Calculated properties

GGA-PBEsol run on L10 PtCo in P4/mmm, No. 123, alternating spin-up and spin-down (100) planes finished: near-Fermi-level density of states (DOS, window half-width ≈ 0.4 eV) = 1.545 states/eV per atom, largest local magnetic moment (spin contribution) = 1.657 Bohr magnetons, E − E(FM start) = 101.8 meV per Co atom; vs observed: PtCo (P4/mmm): ordered moment = 1.7 μB (for Co, on a powder)
GGA-PBEsol run on MoTa5C3N3 in P3m1, No. 156, under uniaxial strain of -1% in the [11-20] direction finished: near-Fermi-level density of states (DOS, window half-width ≈ 0.4 eV) = 0.339 states/eV per atom, E_strained − E_unstrained = 2.038 meV/atom, σ (uniaxial, tension positive) = -5.770 GPa
RPBE run on Co3S4 in Fd-3m, No. 227 finished: near-Fermi-level density of states (DOS, window half-width ≈ 0.4 eV) = 0.682 states/eV per atom
GGA-PBE run on FeZrRbAs2 in I-4m2, No. 119, treated as non-magnetic finished: near-Fermi-level density of states (DOS, window half-width ≈ 0.4 eV) = 0.925 states/eV per atom
r²SCAN run on MgCo6Ge6 in P6/mmm, +3% biaxial strain in the (0001) plane finished: near-Fermi-level density of states (DOS, window half-width ≈ 0.4 eV) = 0.441 states/eV per atom, E_strained − E_unstrained = 24.57 meV/atom, mean in-plane stress (negative in compression) = 9.536 GPa
GGA-PBE run on Fe8MoW3 in P3m1, No. 156 (remark: doubtful) finished: near-Fermi-level density of states (DOS, window half-width ≈ 0.4 eV) = 1.160 states/eV per atom, electron spin polarization in an energy window around EF = 8.17 %, largest local magnetic moment (spin contribution) = 1.188 Bohr magnetons
GGA-PBEsol run on Mn3CoCu2Al6 in P4/mmm, at 5 GPa finished: near-Fermi-level density of states (DOS, window half-width ≈ 0.4 eV) = 0.494 states/eV per atom, electron spin polarization in an energy window around EF = -33.26 %, largest local magnetic moment (spin contribution) = 1.905 Bohr magnetons
LDA run on ZrTaWC3 in P3m1 finished: near-Fermi-level density of states (DOS, window half-width ≈ 0.4 eV) = 0.332 states/eV per atom